Formula; Symmetry; Case; Method; Remark; top zone-centre optical mode [1/cm]; expt.
triclinic CaAlGa₃O₇; P1, #1; uniaxial [010] strain of +1%; DFT-HSE06; without LO-TO splitting; 879; -
zinc-blende GaN; F4̄3m, #216; [110]–[001] shear strain: +3%; PBEsol+D3(BJ); without LO-TO splitting; 558; unstrained GaN (F-43m): highest zone-centre phonon = 552 cm⁻¹
trigonal Hf₂ZrSe₄Te₂; P3m1, #156; P = 1 GPa; rVV10; without LO-TO splitting; 237; -
Hg4ZnS4Se; R3m; -; MACE-MPA-0 (machine-learned potential); without LO-TO splitting; 281; -
orthorhombic Cs₂P₂SO₅; Imm2, #44; (001) plane strained biaxially by -2%; DFT-r2SCAN; without LO-TO splitting; 1259; -
hexagonal Ti₄N₂AsSb; P6̄m2, #187; -; SevenNet-l3i5 (machine-learned potential); "doubtful: it relaxed to a cell whose proportions differ from the given one's by over 8%; without LO-TO splitting"; 510; -
Cd5SeTe4; R3m; -; DFT-PBEsol; without LO-TO splitting; 182; -
rhombohedral LuSc₂Ga₂N₅; R3̄m, #166; -; DFT-r2SCAN; without LO-TO splitting; 665; -
tetragonal Zr₄CdGa; I422, #97; uniaxial [110] strain of -2%; DFT-PBEsol; without LO-TO splitting; 247; -
tetragonal Zr₂CoRh; P4/mmm, #123; -; GAM; without LO-TO splitting; 233; -
tetragonal BaAu₂O₄; I4₁/a, #88; uniaxial [001] strain of -1.2%; DFT-r2SCAN; without LO-TO splitting; 635; -
orthorhombic MgScCu; Cmcm, #63; -; DFT-PBEsol; without LO-TO splitting; 344; -
orthorhombic Sb₂S₃; -; -; rVV10; without LO-TO splitting; 313; -
trigonal GaAl₃N₃P; P3m1, #156; -; rVV10; without LO-TO splitting; 767; -
rhombohedral Pb₃ZnS₃Te; R3m, #160; -; DFT-r2SCAN; without LO-TO splitting; 297; -
tetragonal ordered Cd₀.₅Zn₀.₅SiAs₂; I4̄, #82; (100) plane strained biaxially by +2%; DFT-HSE06; without LO-TO splitting; 390; -
tetragonal TiPtRu₂; P4/mmm, #123; -; PET-OMat-S (machine-learned potential); without LO-TO splitting; 214; -
rhombohedral MgMnC₂O₆; R3̄, #148; -; DFT-r2SCAN; without LO-TO splitting; 1441; -
2H-NbS₂; -; (0001) plane strained biaxially by +1.2%; GFN1-xTB (tight binding); "doubtful: it relaxed to a cell whose proportions differ from the given one's by over 8%; without LO-TO splitting"; 339; unstrained NbS2 (3-layer polytype, R3m): highest zone-centre phonon = 450 cm⁻¹ (Raman spectroscopy)
BeCd3S2Se2; R3m; +1% biaxial strain in the (10-10) plane, other dimensions held; DFT-PBEsol; without LO-TO splitting; 575; -
trigonal Be₃Hg₂ZnTe₆; P3m1, #156; -; SevenNet-l3i5+D3(BJ) (machine-learned potential); without LO-TO splitting; 445; -
tetragonal TiCoSi; P4/nmm, #129; P = 10 GPa; DFT-r2SCAN; without LO-TO splitting; 463; -
triclinic HgGaBr₄; P1̄, #2; P = 6 GPa; PET-MAD-S 1.6+D3(BJ) (machine-learned potential); without LO-TO splitting; 309; -
hexagonal Fe₃PbSb₂; P6̄m2, #187; -; MACE-MPA-0 (machine-learned potential); without LO-TO splitting; 179; -